crystal; symmetry; case; method; result; observed
SrAg₂SiSeS₃; P1; -; r2SCAN; "average on-site force constant of Ag 51 N/m; average on-site force constant of Sr 43 N/m; average on-site force constant of Si 284 N/m; average on-site force constant of Se 126 N/m; average on-site force constant of S 133 N/m"; -
metallic lithium; Fm3̄m; -; r2SCAN; "plasma frequency 6.9 eV; RMS Fermi speed 0.90 ×10⁶ m/s; DOS at EF summed over both spin channels 0.47 per eV per atom; λ 0.37; transport electron-phonon coupling constant 0.38; phonon energy at which the cumulative transport electron-phonon coupling reaches half its total 21 meV"; "Li (Im-3m): plasma energy 6.4 eV (Drude fit to optical data); Li (phase not stated): electron–phonon coupling constant 0.4 (recommended thermodynamic lambda)"
gadolinite-(Y) (Y₂Be₂FeSi₂O₁₀); -; at T = 300 K; r²SCAN+U; "size of cubic forces relative to harmonic forces in per cent for classical thermal motion 13; 100 × τ_4ph⁻¹/τ_total⁻¹ for heat-carrying modes 5; coherences' conductivity κC as a percentage of total lattice thermal conductivity 10"; -
Ni8Ge2B3; Pmmn; -; PBEsol; "λ 0.16; relative contribution of the three lowest phonon branches to λ 13 %; superconducting transition temperature 0.00 K; anisotropic superconducting transition temperature 0.00 K; Sommerfeld constant γ including the electron-phonon factor (1 + λ) 8.5 mJ/(K² mol of formula units); DOS at EF summed over both spin channels 0.24 per eV per atom"; -
Mg₂SnSiAs₄; I4̄; -; r²SCAN+SOC; "undoped electrical conductivity over relaxation time along the a axis at 900 K 0.00048 ×10¹⁸ per Ω m s; undoped conductivity σ along lattice vector c divided by scattering time τ at 900 K 0.00046 ×10¹⁸ per Ω m s"; -
NaCuO2; C2/m; -; r2SCAN; "Fröhlich coupling constant α for electrons 1.48; electron polaron stabilization energy 81 meV; electron polaron mass 1.2 m_0; hole Fröhlich coupling constant 2.45; binding energy of the hole polaron 138 meV; hole-polaron mass m_pol 5.5 m_0"; -
AgAlTeSe; Cc; at T = 300 K; r²SCAN+rVV10; "a-axis lattice thermal conductivity 1.1 W/m·K; LTC along the b-axis 0.92 W/m·K; c-axis lattice thermal conductivity 1.0 W/m·K"; -
BaCa(SO₄)₂; P3̄m1; holes; r²SCAN+SOC; "300 K Seebeck coefficient when doped to 1e+18 carriers per cubic centimeter 670 uV/K; 300 K Seebeck coefficient when doped to 1e+19 carriers per cubic centimeter 472 uV/K; 300 K Seebeck coefficient when doped to 1e+20 carriers per cubic centimeter 276 uV/K; 300 K Seebeck coefficient when doped to 1e+21 carriers per cubic centimeter 103 uV/K"; -